Calculated properties

When NbPtAg3Pd (C2/m) is calculated with r2SCAN meta-GGA, the formation enthalpy is -0.07 eV per atom.
When U2N2Te (P-3m1) is calculated with r2SCAN meta-GGA, the average volume per atom is 19.6 Å³ per atom. Experimentally, U2N2Te (I4/mmm) has a volume of 19.80 Å³/atom (diffraction).
When orthorhombic Sr3Zn2Sn2 (Immm) is calculated with SevenNet-0 (machine-learned potential), the formation enthalpy is -0.56 eV per atom.
When tetragonal MgAu4P2 (P4_2/mnm) is calculated with r2SCAN meta-GGA, the average volume per atom is 18.7 Å³ per atom.
We ran r2SCAN meta-GGA on tetragonal Ba2SrRuO6 (I4/m) and found that its average volume per atom is 15.6 Å³ per atom.
When Ti4CuAl (P4/mmm) (-0.75% biaxial strain in the (110) plane) is calculated with LDA (VWN), the electronic DOS in a window of about ±0.2 eV centered on the Fermi energy is 0.905 states/eV per atom.
We ran HSE06 hybrid DFT on Na2TeF6 (P-31m) (P-31m order with 67% unlike pairs) and found that its median energy of optical excitations is 9.910 eV.
We ran TASK on monoclinic copper(II) hexafluorozirconate (P2_1/c) and found that its maximum site-projected spin moment is 0.792 μ_B.